Zn<sub>2</sub>Ga<sub>3</sub>ScO<sub>8</sub> (zinc gallium scandium oxide) in R-3m by DFT (r2SCAN) => atomic volume 10.7 Å³ per atom
Hg<sub>5</sub>CdS<sub>4</sub>Te<sub>2</sub> in P3m1, +1% uniaxial deformation along [11-20] by PET-MAD-S 1.6+D3(BJ) (machine-learned potential) => lowest zone-center optical phonon frequency (negative if imaginary) 14.60 cm^-1
Ba5Sb2OSe in P4/mmm by AM05 => bulk modulus B 37 GPa
HfRb<sub>2</sub>Cl<sub>4</sub>Br<sub>2</sub> in I4/mmm by DFT (r2SCAN) (remark: doubtful) => electron effective mass m* 1.56 m0
ordered In<sub>0.5</sub>Ga<sub>0.5</sub>P<sub>0.5</sub>Sb<sub>0.5</sub> in R3m by DFT (PBEsol) => D<sub>calc</sub> 5.188 g cm⁻³, mean nearest-neighbour distance 2.526 angstrom, cell parameter a 4.229 angstrom, c 41.83 angstrom, mean distance between the phosphorus site and the 4 closest atoms 2.522 angstrom
TiHf<sub>3</sub>CN<sub>3</sub> in Pmmm by DFT (PBEsol) => DOS within ~0.2 eV of E<sub>F</sub> 0.357 states/eV per atom, G<sub>VRH</sub> 184.7 GPa, Young's modulus (Voigt–Reuss–Hill average) 452.0 GPa, VRH Poisson's ratio 0.223, longitudinal acoustic velocity (polycrystalline average) 6.617 km s⁻¹, transverse wave speed c<sub>T</sub> in a polycrystalline solid 3.949 km s⁻¹
Zn4S2SeTe in C2/m by TM => DOS within ~0.2 eV of E<sub>F</sub> 0.127 states/eV per atom
NbBaP<sub>2</sub>O<sub>8</sub> in C2/m, +2.25% strain along [100], no Poisson relaxation by DFT (r2SCAN) (remark: without LO-TO splitting) => ω<sub>max</sub>(Γ) 1180 cm^-1
SnPb3STe3 in Pmm2 by hybrid DFT (HSE06) (remark: doubtful) => harmonic average of the effective mass of holes over crystal directions 0.121 m0
ordered In<sub>0.8</sub>Al<sub>0.2</sub>Sb in Imm2 by DFT (PBEsol) => elastic Debye temperature θ<sub>D</sub> 207.3 K
B<sub>3</sub>P<sub>2</sub>Sb in P3m1, (0001) biaxial strain, ε = +0.75% by PET-OMat-S (machine-learned potential) => elastic strain energy 1.539 meV per atom, mean biaxial stress (tension positive) 2.338 GPa
CaAuSb (calcium gold antimonide) in P6<sub>3</sub>mc by DFT (r2SCAN) => atomic volume 25.1 Å³ per atom [measured: CaAuSb (P63/mmc): volume = 23.85 Å³/atom (diffraction)]
Sc<sub>2</sub>ZnIn intermetallic in P4/mmm by SevenNet-l3i5 (machine-learned potential) => bulk modulus B 63 GPa
TiNb<sub>2</sub>Mo<sub>2</sub>N<sub>5</sub> (titanium niobium molybdenum nitride) in P3m1 by PET-OMAD-S (machine-learned potential) => bulk modulus B 303 GPa
ZnSrC<sub>2</sub>O<sub>6</sub> in R-3 by DFT (r2SCAN) => harmonic average of the effective mass of holes over crystal directions 2.710 m0
AlRbAsH in P3m1 by DFT (PBEsol) => calculated electronic band gap 1.99 eV